First-principles data

We ran PBE on Pd$_{13}$Ga$_5$ (C2/m) and found that its bulk modulus K is 153 GPa.
We ran r²SCAN on BaNiCuP$_2$ (I$\bar{4}$m2) and found that its bulk modulus K is 74 GPa.
When Au$_3$Cd (Pm$\bar{3}$m) is calculated with r²SCAN, the bulk modulus K is 132 GPa.
We ran r²SCAN on ThMn$_2$Si$_2$ (I4/mmm) and found that its bulk modulus K is 106 GPa.
We ran r²SCAN on Li2CO3 (P63/mcm) and found that its bulk modulus K is 83 GPa. In experiments on Li2CO3 (C2/c), the bulk modulus is 31.5 GPa (powder, high-pressure neutron diffraction).
We ran r2SCAN+rVV10 on Br3K2Rb (I4/mmm, tetragonal) and found that its bulk modulus K is 17 GPa.
We ran r²SCAN on sodium fluoroborate (NaBF$_4$) (P2$_1$/m) and found that its bulk modulus K is 26 GPa.
When lead(IV) oxide (PbO$_2$) (R$\bar{3}$m) is calculated with r2SCAN+rVV10, the bulk modulus K is 85 GPa. Experiment gives PbO2 (P42/mnm) a bulk modulus of 170 GPa.
We ran r²SCAN on LuAuS$_2$ (P2$_1$/c) and found that its bulk modulus K is 56 GPa.
We ran r²SCAN on V$_5$NiGa$_2$ (P$\bar{4}$m2) and found that its bulk modulus K is 187 GPa.
We ran r²SCAN on Sc$_6$Hg$_2$B (P$\bar{3}$m1) and found that its bulk modulus K is 73 GPa.
When YZrRh$_2$ (Fm$\bar{3}$m) is calculated with r²SCAN, the bulk modulus K is 142 GPa.